Calculated properties

CuIn5Se8 (C2), neutral In vacancy (site 2 of 4), 28-atom cell by DFT-HSE06 (remark: doubtful: the moment doesn't fit the electron count, so bands are partly filled on this k-mesh) => theoretical widest DOS gap near the Fermi level E_F 0.437 eV, theoretical occupied-unoccupied gap 0.000 eV, total spin moment per cell 1.25 μB, largest atomic spin magnetic moment 0.339 μB [lab value: undoped CuIn5Se8 (phase not stated): band gap 1.32 eV (ordered vacancy compound)]
Cd4Zn2S5Se (P3m1), Sb substituting for Cd (site 1 of 4), 1 in 12 by DFT-HSE06 => theoretical widest DOS gap near the Fermi level E_F 1.699 eV, theoretical occupied-unoccupied gap 0.000 eV, largest atomic spin magnetic moment 0.302 μB
Ag2In2STe3 (C2) by r2SCAN+SOC => theoretical widest DOS gap near the Fermi level E_F 0.482 eV, theoretical occupied-unoccupied gap 0.482 eV
cubic ordered Mg0.25Zn0.75Se (P-43m, no. 215), neutral missing Se atom (v_{Se}), 32-site supercell by DFT (LDA) => theoretical widest DOS gap near the Fermi level E_F 1.944 eV, theoretical occupied-unoccupied gap 1.944 eV
orthorhombic Li3RhH4 (Cmcm, no. 63) by DFT-HSE06 => theoretical widest DOS gap near the Fermi level E_F 1.050 eV, theoretical occupied-unoccupied gap 1.050 eV
triclinic In7GaSe4S4 (P1, no. 1) by HISS => theoretical widest DOS gap near the Fermi level E_F 1.796 eV, theoretical occupied-unoccupied gap 1.796 eV
monoclinic Ag2CO3 (P2_1/m, no. 11), Ir-on-Ag substitution (Ir_{Ag}), doped with 12.5% iridium by DFT (LDA) (remark: doubtful: the moment doesn't fit the electron count, so bands are partly filled on this k-mesh) => theoretical widest DOS gap near the Fermi level E_F 0.477 eV, theoretical occupied-unoccupied gap 0.000 eV [lab value: Ag2CO3 (P21/m): optical gap 2.36 eV (from a Tauc plot for an indirect gap, at an unstated temperature, by diffuse reflectance, on a powder)]
triclinic Ag3SbF12 (P-1, no. 2) by BEEF-vdW => theoretical widest DOS gap near the Fermi level E_F 1.246 eV, theoretical occupied-unoccupied gap 0.000 eV
triclinic La2W2O9 (P-1, no. 2), Pr-on-La substitution (Pr_{La}) (site 1 of 2), 1 of 4 replaced by DFT-r2SCAN (remark: doubtful) => theoretical widest DOS gap near the Fermi level E_F 1.273 eV, theoretical occupied-unoccupied gap 1.247 eV
rhombohedral MgLa2GeO6 (R-3, no. 148), Ag-on-Mg substitution (Ag_{Mg}), 1 of 4 replaced by DFT-HSE06 => theoretical widest DOS gap near the Fermi level E_F 3.641 eV, theoretical occupied-unoccupied gap 1.280 eV, total spin moment per cell 1 μB, largest atomic spin magnetic moment 0.525 μB
monoclinic Cs2Pb2STe2 (C2/m, no. 12), neutral Pb-on-S antisite (Pb_{S}), 28-site supercell by DFT-HSE06 => theoretical widest DOS gap near the Fermi level E_F 0.716 eV, theoretical occupied-unoccupied gap 0.716 eV, total spin moment per cell 2 μB, largest atomic spin magnetic moment 0.714 μB
Ag2ZnSiTe4 (I-4), I substituting for Te, 1 in 20 by r2SCAN+D3(BJ)-ATM => theoretical widest DOS gap near the Fermi level E_F 0.422 eV, theoretical occupied-unoccupied gap 0.400 eV
orthorhombic K7TaAs4 (Pmn2_1, no. 31), neutral Kr interstitial defect (Kr_{i}), 24-site supercell by DFT-PBEsol => theoretical widest DOS gap near the Fermi level E_F 1.330 eV, theoretical occupied-unoccupied gap 1.330 eV [lab value: undoped K7TaAs4 (Pmn21): band gap 1.8 eV]
cubic perovskite KNiF3 by DFT-PBEsol (remark: doubtful: two programs disagree under PBEsol) => theoretical widest DOS gap near the Fermi level E_F 1.164 eV, theoretical occupied-unoccupied gap 1.164 eV [lab value: band gap 6.2 eV (cubic perovskite, approximate value)]
orthorhombic Tl2Au4S3 (Pmmn, no. 59) by SCAN0 => theoretical widest DOS gap near the Fermi level E_F 2.509 eV, theoretical occupied-unoccupied gap 2.509 eV [lab value: Tl2Au4S3 (phase not stated): band gap 1.63 eV (direct)]
MgPb3S4 (R-3m), neutral S vacancy (next to 6 Pb), 32-atom cell by HISS => theoretical widest DOS gap near the Fermi level E_F 0.779 eV, theoretical occupied-unoccupied gap 0.779 eV
triclinic TlBi2Cl7 (P-1, no. 2) by DFT-PBEsol => theoretical widest DOS gap near the Fermi level E_F 2.978 eV, theoretical occupied-unoccupied gap 2.978 eV
O1-NiO2 (P-3m1) by HSE06+D3(BJ) => theoretical widest DOS gap near the Fermi level E_F 2.390 eV, theoretical occupied-unoccupied gap 2.390 eV
monoclinic Ca3Al2P4 (C2/c, no. 15), Ge-on-P substitution (Ge_{P}) (6-fold site), 1 of 16 replaced by r2SCAN+rVV10 => theoretical widest DOS gap near the Fermi level E_F 0.800 eV, theoretical occupied-unoccupied gap 0.268 eV
monoclinic Cd2HgS3 (Cm, no. 8) by DFT-HSE06 => theoretical widest DOS gap near the Fermi level E_F 1.452 eV, theoretical occupied-unoccupied gap 1.452 eV
Ge4SSe3 (Pc), Cl substituting for Se (site 2 of 3), 1 in 12 by DFT (LDA) => theoretical widest DOS gap near the Fermi level E_F 0.584 eV, theoretical occupied-unoccupied gap 0.000 eV [lab value: GeS0.25Se0.75 (alloy, Pnma): band gap 1.27 eV (nanostructure, diffuse reflectance)]
monoclinic ordered SiS0.5Se1.5 (Cm, no. 8), Te-on-Se substitution (Te_{Se}) (site 1 of 3), 1 of 24 replaced by HSE06+D3 => theoretical widest DOS gap near the Fermi level E_F 3.020 eV, theoretical occupied-unoccupied gap 3.020 eV
La2Zr2O7 (Fd-3m), Br substituting for O (next to 4 La), 1 in 28 by DFT-HSE06 => theoretical widest DOS gap near the Fermi level E_F 4.084 eV, theoretical occupied-unoccupied gap 1.290 eV, total spin moment per cell 1 μB, largest atomic spin magnetic moment 0.079 μB
orthorhombic Ga5AlN6 (Pmm2, no. 25), neutral missing Ga atom (v_{Ga}) (site 2 of 3), 48-site supercell by HSEsol => theoretical widest DOS gap near the Fermi level E_F 1.267 eV, theoretical occupied-unoccupied gap 0.834 eV, total spin moment per cell 3 μB, largest atomic spin magnetic moment 0.503 μB
monoclinic HfSi2O6 (C2/c, no. 15), neutral missing O atom (v_{O}) (site 1 of 3), 36-site supercell by GW (G₀W₀@PBEsol) => theoretical widest DOS gap near the Fermi level E_F 5.699 eV, theoretical occupied-unoccupied gap 5.699 eV
tetragonal Pb4SSe2Te (P4/mmm, no. 123), As-on-S substitution (As_{S}), 1 of 4 replaced by DFT-HSE06 => theoretical widest DOS gap near the Fermi level E_F 0.384 eV, theoretical occupied-unoccupied gap 0.000 eV
orthorhombic BaLaCuTe3 (Pnma, no. 62), Se-on-Te substitution (Se_{Te}) (site 2 of 3), doped with 4.17% selenium by B3PW91 (remark: doubtful: differences from other cells or methods may come from unequal k-meshes, smearings or other settings) => theoretical widest DOS gap near the Fermi level E_F 1.851 eV, theoretical occupied-unoccupied gap 1.851 eV
CrBO4 (I-4), neutral B interstitial, 30-atom cell by DFT-HSE06 (remark: doubtful) => theoretical widest DOS gap near the Fermi level E_F 1.320 eV
Cu2ZnSnS4 (Pmn21) by rev-vdW-DF2 => theoretical widest DOS gap near the Fermi level E_F 0.550 eV, theoretical occupied-unoccupied gap 0.049 eV
cubic TaNiGa (F-43m, no. 216), neutral missing Ni atom (v_{Ni}), 24-site supercell by DD-RSH-CAM => theoretical widest DOS gap near the Fermi level E_F 0.449 eV, theoretical occupied-unoccupied gap 0.449 eV
zinc-blende CdTe, Ru-on-Cd substitution (Ru_{Cd}), 1 of 16 replaced by DD-RSH-CAM (remark: doubtful) => theoretical widest DOS gap near the Fermi level E_F 0.713 eV, theoretical occupied-unoccupied gap 0.713 eV [lab value: undoped CdTe (zincblende, F-43m): band gap 1.49 eV (298 K, direct)]
rhombohedral KNa2Au3As2 (R-3m, no. 166), neutral missing As atom (v_{As}), 32-site supercell by DFT-HSE06 (remark: doubtful: the moment doesn't fit the electron count, so bands are partly filled on this k-mesh) => theoretical widest DOS gap near the Fermi level E_F 0.671 eV, theoretical occupied-unoccupied gap 0.000 eV, total spin moment per cell 0.750 μB, largest atomic spin magnetic moment 0.020 μB